Calculated properties

Q: What does PBEsol give for a (001) film of NiP2 (about 14 Å thick, with S for the outermost P)?
A: The computed Eg is 0.00 eV.

Task: estimate the r2SCAN+rVV10 result for C incorporated on the N sublattice (next to 3 Ge) in Hf3Ge3N8 (R3) (1 in 16).
Answer: computed largest gap near EF 1.401 eV and computed HOMO-LUMO gap 1.401 eV

Task: estimate the LAK result for Sb incorporated on the Sn sublattice in ordered Si0.5Ge0.25Sn0.25 (R3m) (1 in 7) (remark: doubtful: it includes the strain energy of another functional's geometry).
Answer: ΔE_sub 0.68 eV

Task: estimate the LDA result for V substituting for Nb (site 1 of 2) in Nb3Sb (P42/mmc) (under -2.4% of biaxial strain in the (001) plane, 1 in 24).
Answer: ΔE_sub 0.16 eV

Q: What does PBEsol give for a substitutional Li impurity in Ag (1 in 27)?
A: The cell length a is 4.043 Å, the average nearest-neighbor distance at the 12-coordinate dopant site is 2.842 Å and the change in cell volume per atom is -0.509 %.

Q: What does RPBE give for the (11-20) surface of Mg2SSe (R-3m) (9.4 Å film)?
A: The computed Eg is 0.99 eV.

Q: What does rev-vdW-DF2 give for ordered Hf0.5Ti1.5N(010) (Amm2) (13.9 Å film)?
A: The workfunction is 3.66 eV.

Q: What does PBE give for the (11-20) surface of CoFe (R-3m) (5.1 Å film)?
A: The electronic density of states near the Fermi level (within about 0.2 eV) is 1.186 states/eV per atom, the electron spin polarization in an energy window around EF is -69.71 % and the maximum spin magnetic moment on a single atom is 2.924 μB.

Task: estimate the r2SCAN+rVV10 result for Cd incorporated on the Al sublattice (site 1 of 7) in Al13Os4 (C2/m) (7.69% Cd).
Answer: electronic density of states near the Fermi level (within about 0.4 eV) 0.248 states/eV per atom

Q: What does PBE0@PBE give for ordered Ge0.5Si0.5O2(110) (I41md) (8.6 Å film)?
A: The computed minimum vertical band gap is 5.659 eV.

Task: estimate the PBE result for In incorporated on the Zn sublattice (site 2 of 2) in ordered Hg0.5Zn0.5Se (P3m1) (1 in 8).
Answer: ΔE_sub 0.64 eV

Task: estimate the PBEsol result for CoPt(001) (C2/m) (17.7 Å film).
Answer: workfunction 5.32 eV

Q: What does HSE06@PBE give for a sheet of 2H-CdI2 (3 layers)?
A: The computed Eg is 3.18 eV.
Experimentally, CdI2 (P-3m1) has a band gap of 3.48 eV (an indirect gap, at 77 K, by optical absorption, on a single crystal).

Q: What does LDA give for Co substituting for Cr in CuCrS2 (R3m) (under +3% of biaxial strain in the (0001) plane, 14.3% Co) (remark: doubtful: the moment doesn't fit the electron count, so bands are partly filled on this k-mesh)?
A: The computed HOMO-LUMO gap is 0.000 eV.

Task: estimate the r2SCAN result for the (010) surface of Fe2CoPt (Immm) (6.4 Å film).
Answer: electronic density of states near the Fermi level (within about 0.2 eV) 0.719 states/eV per atom, electron spin polarization in an energy window around EF -61.85 % and maximum spin magnetic moment on a single atom 3.192 μB

Task: estimate the HSE06@PBE result for a (110) film of CdSe (about 9 Å thick, with S for the outermost Se).
Answer: valence band maximum below the vacuum level 6.43 eV